Computed values

Within Stillinger-Weber (force field), ordered Cd0.5Zn0.5Se (R3m, rhombohedral) (ε_biax = +2% in the (0001) plane) is found to have a volume of 25.7 Å³ per atom.

Within SevenNet-l3i5 (machine-learned potential), ordered Ga0.5Al0.5P (P3m1, trigonal) is found to have a volume of 20.8 Å³ per atom.

Within SevenNet-l3i5 (machine-learned potential), the sodium lithium iron fluoride NaLiFe2F6 (Amm2, orthorhombic) (remark: doubtful: it relaxed to a cell whose proportions differ from the given one's by over 8%; without LO-TO splitting) is found to have a highest zone-center phonon frequency of 379 cm⁻¹.

the molybdenum chromium nitride Mo7CrN8 (P3m1, trigonal) (ε_biax = +2.4% in the (0001) plane) was studied in SevenNet-l3i5 (machine-learned potential), where its volume equals 10.3 Å³ per atom.

Within DFT-r2SCAN, the cesium magnesium cobalt fluoride Cs4MgCo3F12 (Im-3m, cubic) is found to have a net magnetic moment of 0.45 μB per atom.

Within DFT-PBE, intermetallic TbNi5Ga (Pnma, orthorhombic) is found to have a lattice constant a of 7.862 Å, a lattice constant b of 4.819 Å and a lattice constant c of 9.949 Å.

Within rev-vdW-DF2, the zirconium iodide ZrI4 (P-43m, cubic) (ε_biax = +2% in the (001) plane) (remark: doubtful) is found to have a strain normal to the (001) plane of -1.378 %.

intermetallic WRu4Ir (Amm2, orthorhombic) ([100] axis strained uniaxially by -1.2%) was studied in DFT-PBEsol, where its volume equals 13.7 Å³ per atom.

Ca2Cd6SiGe (P4mm, tetragonal) ([001] axis strained uniaxially by -1.6%) was studied in DFT-PBE, where its theoretical band gap equals 0.00 eV.

PbZn3SeSTe2 (Cm) was studied in DFT-PBE (remark: without LO-TO splitting), where its highest zone-center phonon frequency equals 278 cm⁻¹.

the calcium cadmium phosphide CaCd2P2 (P-3m1, trigonal) (under an applied pressure of 6 GPa) was studied in DFT-PBE, where its theoretical band gap equals 1.09 eV. When CaCd2P2 (P-3m1) at ambient pressure is measured, the band gap is 1.58 eV (powder, photoluminescence).

Within PBE0@PBE, CaMg2PBi (P3m1, trigonal) (ε_biax = +2.4% in the (11-20) plane) is found to have a theoretical smallest direct gap of 1.585 eV.

K2Ag2SeTe (P4mm, tetragonal) (ε_biax = -1% in the (001) plane) was studied in DFT-PBEsol (remark: without LO-TO splitting), where its highest zone-center phonon frequency equals 147 cm⁻¹.

Within DFT-PBEsol, scheelite-type NaReO4 (ε_biax = +3.6% in the (001) plane) is found to have a static dielectric constant of 9.0.

In3P2As (P3m1, trigonal) was studied in PBE+D3, where its volume equals 26.9 Å³ per atom.

intermetallic RhCo4Ni (Cm, monoclinic) was studied in PET-OMat-S (machine-learned potential), where its lowest optical phonon at the zone centre (negative if imaginary) equals 118.6 cm⁻¹.